Simulation summary

α-quartz O2Si (P3221), V_O–Ge_Si complex, charge 0, atom: O with 1 Si at 1.61 Å and 1 Ge at 1.78 Å, 1.8 Å from the defect by r2SCAN meta-GGA => ground-state Bader charge of O -1.47 e, defect-induced change in the Bader charge on oxygen 0.16 e
single Cd adatom on a free-standing pristine 1H-TaS2 monolayer, at the top of the penetration barrier by rev-vdW-DF2 => out-of-plane distance from the center plane of the sheet 0.66 Å, net atomic charge of Cd from Bader analysis 0.62 e, Hirshfeld moment on Cd 0.00 Bohr magnetons, total spin magnetic moment 0 Bohr magnetons, nearest-neighbour Cd–S distance 2.37 Å, nearest-neighbour Cd–Ta distance 2.86 Å
layered hexagonal (held flat) Al0.75Sc0.25N with Y on 16.7% of the cation sites, clamped to the wurtzite phase's (0001) plane at +2% biaxial strain, one quasi-random Al28Sc12Y8N48 cell by DFT-LDA (remark: not checked against measurements) => cell parameter a 3.401 Å, lattice constant c 4.471 Å
bare alpha-Al2O3 (0001), Si atom (bonded to N and 3 C; one of 2 alike) of intact adsorbed SiMe3(NHSiMe3), at a coverage of 0.73/nm² by PBEsol ΔSCF on r2SCAN+rVV10 geometries (remark: its lab check passed, but had no case like this) => BE(Si 2p3/2) relative to E_vac of the surface prior to adsorption (single-line experimental calibration) 106.24 eV
rock salt GaN with Ca on 8.33% of the cation sites and Ti on 8.33% of the cation sites, stress-free, one quasi-random Ga40Ca4Ti4N48 cell by r2SCAN meta-GGA (remark: the same calculation in r2SCAN+rVV10 missed its lab check) => E − Ewz 667.7 meV per formula unit
monoclinic Ga2O3, V_Ga–Sn_Ga complex, energetically preferred configuration in each charge state by HSE06 hybrid DFT (remark: the supercell may bias an open shell's anisotropy; not checked against measurements) => lowest principal value of the force dipole tensor at defect charge q = 0 (positive when it dilates the crystal) -4.3 eV, P2 (q = 0), elastic dipole tensor eigenvalue with P1 ≤ P2 ≤ P3 (positive for expansion) 2.0 eV, P1 in the 0 charge state (elastic dipole principal values ordered P1 ≥ P2 ≥ P3, positive for dilatation of the crystal) 11.0 eV
Si2W (I4/mmm), migration of a lattice Si atom into a neighboring V_Si site, migration path of 2.58 Å, initial-to-final site vector (0, 0, 0.33) in crystal coordinates by r2SCAN meta-GGA (remark: not checked against measurements) => migration barrier 1.33 eV
Cu2O(100) with 5.6 bridging OH/nm² (model of native copper oxide), reaction Hf(NMe2)4 → Hf(NMe2)3* + NMe2* (Hf(NMe2)4 = tetrakis(dimethylamido)hafnium) at a full inhibitor layer of aniline (bound by aniline + OH* → C6H6N* + H2O; 4.2 per nm²), less one molecule per cell,, 10 Pa gas pressure, 1.43 nm² cell by transition-state theory on r2SCAN+rVV10 (remark: not checked against measurements; from a constrained structure, not a true saddle; the top may be a constrained point on the way into the layer; with estimated vibrations) => log10(A / s⁻¹) for the reaction from the adsorbed state at 250 °C 8.8, log k (base 10, k in s⁻¹) for the surface reaction from the adsorbed state at 250 °C -10.7
the reaction O2* → 2 O* on Co/Si-terminated CoSi2(110) by RPBE//rev-vdW-DF2 (remark: not checked against measurements) => reaction energy relative to isolated adsorbed species, without coadsorbate interactions -4.27 eV
Si-terminated C49-TiSi2(021) slab (cell edges a < c < b) with adsorbed SiH3SiH2SiH2 by rev-vdW-DF2 => net QTAIM charge on the adsorbate -0.22 e, change in work function due to adsorption of one adsorbate per 1.36 nm² -0.34 eV, largest harmonic frequency of the adsorbed species 2144 cm^-1
amorphous In-Zn oxide (In:Zn = 1:3), Zn atom (bonded to 4 O; to 5 O without the defect; 2.07 Å from the defect) at an O vacancy (charge 0; the missing O was bonded to 1 In and 3 Zn; nearest metals Zn at 1.7 Å, In at 1.9 Å, Zn at 2.1 Å, Zn at 2.4 Å and Zn at 3.2 Å) by LAK on r2SCAN geometries (remark: such values missed their lab check; a learned potential made the glass; it may ionize in a larger cell; the sign means little, as η is near 1) => ⁶⁷Zn C_Q 25.1 MHz
underdense amorphous InGaZnO4 of density 4.75 g/cm³, Zn atom (bonded to 4 O at 1.94 to 2.04 Å), melt-quench model no. 3, without defects by HSE06 on r2SCAN geometries (remark: such values missed their lab check; a learned potential made the glass; the sign means little, as η is near 1) => ⁶⁷Zn C_Q 20.5 MHz
NH2/NH3-terminated AlN(0001) (3:1, one ligand on every top Al) after HF adsorption at 8.0 nm⁻², reaction HF(g) → HF(surface, split or whole), periodic surface cell, 1.00 nm² in area by HSE06//r2SCAN+rVV10 (remark: not checked against measurements; the polar slab has an unscreened field) => mean ΔE_rxn from zero up to this coverage -1.68 eV, mean reaction energy between 6.0 nm⁻² and this coverage -1.65 eV
aqueous conversion of [WO(HO2)(H2O2)(O2)(OH)] (roughly pentagonal bipyramidal, singlet, ligand bound by 3 O and 2 OH, protonated at O and coordinated O ×2) to [WO(HO2)2(O2)(H2O)] (pentagonal bipyramidal, singlet, ligand bound by 4 O and 1 OH, protonated at O and coordinated O), balanced by liquid water; ligand, in any protonation state: peroxide by PBE0-D3(BJ)/SMD//B3LYP-D4 with no outer waters (remark: not checked against measurements) => standard Gibbs energy change at 25 °C 3.3 kJ mol⁻¹
gas-phase dissociative ionization e⁻ + Ir(Me-amd)(C2H4) → Ir(Me-amd)⁺ + C2H4 + 2 e⁻, Me-amd: N,N'-dimethylacetamidinato by B2GP-PLYP-D3(BJ)//ωB97X-D3(BJ) (remark: not checked against measurements) => Eth (thermochemical, 0 K) 8.75 eV
the gas-phase dissociative ionization e⁻ + Hacnac → CH3NHC(CH3)CHCO + CH3⁺ + 2 e⁻, parent molecule: 4-methylamino-3-penten-2-one by ωB97M-V//ωB97X-D3(BJ) => Eth (thermochemical, 0 K) 13.41 eV
bixbyite In2O3 (Ia-3), B migration by the interstitial mechanism, path: the lowest for long-range travel, charge +3 by r2SCAN meta-GGA (remark: a rival form or path lies close; not checked against measurements) => pressure derivative of the migration barrier, dE_m/dP -1.8 Å³, dE_m/dε for in-plane biaxial strain, (001) plane (ε > 0 in tension, min. over orientations) -81 meV/%, biaxial strain sensitivity of the activation energy for migration, (001) plane, tension positive, signed maximum over orientations 85 meV/%, min. dE_m/dε over orientations (uniaxial stress ∥ [110], tensile ε > 0) -48 meV/%, upper limit over orientations of the slope of hopping barrier versus tensile strain, uniaxial loading along [110] 105 meV/%
gas-phase ion-pair formation e⁻ + SbH2(iPr) → SbH(iPr)⁺ (rearranged) + H⁻ + e⁻ by B2GP-PLYP-D3(BJ)//ωB97X-D3(BJ) (remark: not checked against measurements) => Eth (thermochemical, 0 K) 9.80 eV
TaOF⁻ formation by electron attachment to gas-phase TaOF2 with loss of a neutral fluorine atom by B2GP-PLYP-D3(BJ)//ωB97X-D3(BJ) (remark: not checked against measurements) => Eth (thermochemical, 0 K) 5.08 eV
β-Si3N4(0001) with NH2 and NH coverages of 6.0 and 6.0 nm⁻², etch step (*N)SnF3 + HF(g) + H2O(g) → *NH + H2O(g) + SnF4(g) (HF breaking the last Sn-N back bond, with H2O as the proton's relay; once the site has reacted with 2 HF; Sn in place of the reacting Si atom; the site also has a dative bond to *NH; the site also has a dative bond to *NH2), simulation box with 1.50 nm² in-plane area by HSE06-D3(BJ)//r2SCAN+rVV10 with a ωB97M-V cluster correction (remark: r2SCAN+rVV10 missed its lab check on barriers; a higher saddle may lie on the way; the saddle covers only part of the step) => energy barrier from the adsorbed reactants to the transition state 1.33 eV, transition-state energy minus the sum of the isolated reactant energies 0.18 eV, Ea,rev (from adsorbed products) 1.72 eV, overall activation energy (maximum energy rise from any state to any later state, desorption included) 3.00 eV
elementary step Al(C2H5)3* + * → Al(C2H5)2* + C2H5* on Al-terminated Al3Ti(110) by rev-vdW-DF2 (remark: this method missed its lab check; it probably has a faster way to split; no saddle, as the path falls straight to the products; a reactant or product has no intact minimum; further bonds break past the saddle) => peak energy of the proposed reaction pathway with respect to the gaseous reactant -1.11 eV
(110) surface of molybdenum with a 2×1 superstructure of oxygen in threefold hollows at half-monolayer coverage, surface Mo atom (bonded to 2 O and 10 Mo, and to O of the adsorbate; 1.1 Å below the adsorbate-free surface's top heavy atom) beside intact adsorbed MeCHO, at a coverage of 0.89/nm² by RPBE ΔSCF on r2SCAN+rVV10 geometries => Fermi-referenced Mo 3d5/2 XPS binding energy calibrated to a single measured peak 228.36 eV, Mo 3d5/2 binding energy shift relative to the substrate peak 0.46 eV
aqueous half-reaction [Ce(C4H4O6)(H2O)6]²⁺ + e⁻ ⇌ [Ce(C4H4O6)(H2O)6]⁺, ligand, in any protonation state: L-tartrate by ωB97M-V/SMD//B3LYP-D4 with no outer waters and a literature proton hydration energy (remark: this method missed its lab check; the method's mean absolute error on like measurements is 0.49 V) => E°_red (vs. SHE) 2.12 V
gas-phase proton-transfer reaction TiF4 + HCOOH → Ti(HCOO)F3 + HF by transition-state theory with Eckart tunneling on ωB97M-V//ωB97X-D3(BJ) (remark: this method missed its lab check on rates) => log₁₀ reaction probability per collision (100 °C, high-pressure limit) -8.6, log₁₀ reaction probability per collision (200 °C, high-pressure limit) -7.7, log₁₀ reaction probability per collision (300 °C, high-pressure limit) -7.1, log₁₀ reaction probability per collision (400 °C, high-pressure limit) -6.7
one N atom replacing one O atom in amorphous In-Zn oxide (In:Zn atomic ratio 1:2), O site, pre-defect bonds 2.02/2.04 Å to Zn and 2.09/2.16 Å to In, EF = EC, vs. ½N2 and ½O2 by r2SCAN meta-GGA (remark: a learned potential made the glass; not checked against measurements, and a related check on crystals missed; a single hole may be bound too weakly; one site in one model) => E^f (q = 0) 4.83 eV
CuPSr (P63/mmc) by r2SCAN meta-GGA => unit-cell edge length a 4.103 Å, lattice parameter c 8.513 Å [experimental value: a = 4.146, c = 8.376 Å (X-ray diffraction)]
Hf-on-Zn substitutional defect near the amorphous Al2O3/amorphous InGaZn4O7 heterointerface, 2.3 Å into the a-InGaZn4O7 from interface 1 by r2SCAN meta-GGA (remark: one site in one model; shallow levels aren't counted) => most stable charge state over the full EF range of the a-InGaZn4O7 bandgap 2 e
elementary step Ru(CO)5* + * → Ru(CO)4* + CO* on Al-terminated RuAl(100) by r2SCAN+rVV10//rev-vdW-DF2 (remark: the same calculation in rev-vdW-DF2 missed its lab check) => forward activation barrier from the adsorbed reactant 0.50 eV, TS energy vs. gas-phase reactant -1.81 eV
reaction Rh(NH2)3(g) + e⁻ → Rh(NH2)2(g) + NH2⁻(g) by B2GP-PLYP-D3(BJ)//ωB97X-D3(BJ) (remark: not checked against measurements) => Eth (thermochemical, 0 K) 2.40 eV
suspended 6-cation-layer-thick TiO2 membrane cut parallel to the (112) plane of anatase (I41/amd), each surface carrying 1 added HF per 29 Å² by r2SCAN+rVV10 (remark: not checked against measurements; these methods wrongly put other TiO2 phases below rutile) => E − E(bulk P42/mnm rutile + free HF) at 0 K 65.7 meV per cation, total energy of the uncleaved crystal relative to that of bulk rutile (space group P42/mnm) -4.3 meV per cation
C interstitial at the asymmetric Σ27 (1 -4 1)/(-11 -4 5) grain boundary in fcc Cu (35.4° misorientation), 65 sites prescreened with a machine-learned potential, this one at rank 1 from the most stable, 1.23 solute atoms per square nanometre by RPBE (remark: not checked against measurements; the solute changed the boundary's structure; includes a gain of the host's own) => E_seg relative to the most stable site in bulk Cu (negative if bound) -0.62 eV
gaseous SeH(SiMe3), name: hydrido(trimethylsilyl)selenium by ωB97M-V without VV10//ωB97X-D3(BJ) => permanent dipole moment (PDM) 1.85 D